- SrHfO3 in R-3, neutral Li interstitial, 30-atom cell, from the pure elements: PBEsol (remark: doubtful) defect formation energy 0.8 eV
- In3GaAs4 (indium gallium arsenide) in #38, Al(Ga) defect, sublattice concentration 1/4: HISS theoretical largest spacing between adjacent energy levels near the Fermi level 1.026 eV, theoretical occupied-unoccupied gap 1.026 eV; vs expt.: undoped In0.75Ga0.25As (alloy, F-43m): band gap 0.57 eV (12 K, band-to-band photoluminescence peak)
- Ga8As5Sb3 in #25, Ge(As) defect (site 1 of 4), sublattice concentration 1/10: MS-PBEl (remark: doubtful: it includes the strain energy of another functional's geometry) substitutional energy 0.9 eV
- RbNa2TaSe4 (rubidium sodium tantalum selenide) in #121, Br(Se) defect, sublattice concentration 1/16: HSE06 (remark: doubtful) net μ_spin per cell 1 μ_B
- Ba2CuN2 (barium copper nitride) in #139, (100) surface, thickness t = 6.0 Å: PBEsol work function Φ 2.7 eV
- MnCO3 (manganese carbonate) in #13: PBEsol+DMFT (remark: not the ground state) theoretical E_gap 5.0 eV
- MoCr intermetallic in #227, (111) surface, thickness t = 13.8 Å: WC work function Φ 4.0 eV
- MgHgI2 in R-3m, (11-20) surface, 12.3 Å film: r2SCAN CBM depth below vacuum 3.3 eV
- Hf3ZrN2 (hafnium zirconium nitride) in #12, V(Zr) (q = 0) defect, 36-atom supercell: PBEsol average DOS within approximately ±0.4 eV of the Fermi level 0.679 states/eV per atom
- Cu2SnS2Se in Cmc21: PBEsol bulk elastic modulus 73 GPa
- La2Pd4AuSb3 (lanthanum palladium gold antimonide) in #21, Bi(Sb) defect (4-fold site), sublattice concentration 1/9: PET-MAD-S 1.6 (machine-learned potential) substitutional energy 0.6 eV
- KTe (dipotassium ditelluride) in #194, (11-20) surface, thickness t = 11.1 Å: LDA (remark: doubtful: it includes the strain energy of another functional's geometry) surface formation energy 0.3 J m-2
- Ga5SbAs2Se3 in #25: HSE06 density ρ 5.088 g cm⁻³, average nearest-neighbor distance 2.435 Å, a-axis lattice constant 4.027 Å, b-axis length 11.97 Å, length of lattice vector c 5.800 Å, mean interatomic distance between arsenic and its 4 nearest neighbouring atoms 2.469 Å
- LaPdAuSn2 intermetallic in #11: r2SCAN enthalpy of formation -0.8 eV atom⁻¹
- Ba2MgAu in R3m, Pb substituting for Mg, 1 in 7: r2SCAN a-axis lattice constant 4.846 Å, length of lattice vector c 25.69 Å, mean dopant–neighbour distance over the 3 closest atoms 3.001 Å, relative change in mean atomic volume 1.655 %
- Ca2Pt3Cu intermetallic in #166, Pt(Cu) (q = 0) defect, 24-atom host supercell, chemical potentials taken from the elemental phases: HSE06 (remark: doubtful: it includes the strain energy of another functional's geometry) defect formation energy -0.5 eV
- Eu2Ti2O5 in P4/mmm: HSEsol average DOS within approximately ±0.4 eV of the Fermi level 0.176 states/eV per atom, spin polarization near EF 29.09 %, largest atomic spin magnetic moment 6.907 μ_B
- Na3AlAs2 (sodium aluminum arsenide) in #72: LDA theoretical largest spacing between adjacent energy levels near the Fermi level 0.765 eV, theoretical occupied-unoccupied gap 0.765 eV
- NaBa3RuO6 (sodium barium ruthenium oxide) in #167: PBEsol (remark: not the ground state) theoretical largest spacing between adjacent energy levels near the Fermi level 0.435 eV, theoretical occupied-unoccupied gap 0.435 eV
- Rb2Mg2BiAs (rubidium magnesium bismuth arsenide) in #74: SCAN+rVV10 electron band mass 0.11 m_0
- MgMnZn6 intermetallic in #38, (010) surface, thickness t = 12.4 Å: AM05 average DOS within approximately ±0.2 eV of the Fermi level 0.444 states/eV per atom, spin polarization near EF -23.83 %, largest atomic spin magnetic moment 2.918 μ_B
- La2Zn4Ga3Sn intermetallic in #21: r2SCAN a-axis lattice constant 6.186 Å, b-axis length 6.197 Å, length of lattice vector c 10.64 Å
- ZnSe (zinc selenide) in #160, (11-20) surface, thickness t = 6.0 Å: r2SCAN surface formation energy 0.4 J m-2; vs expt.: ZnSe (F-43m): surface energy 0.6 J/m² ((110) face, fracture energy, fracture experiments)
- Fe3C in R-3c, N substituting for C, 1 in 8: PBEsol+DMFT max. long-lived d moment (PM state) 1.094 μ_B, largest instantaneous d-shell magnetic moment 2.071 μ_B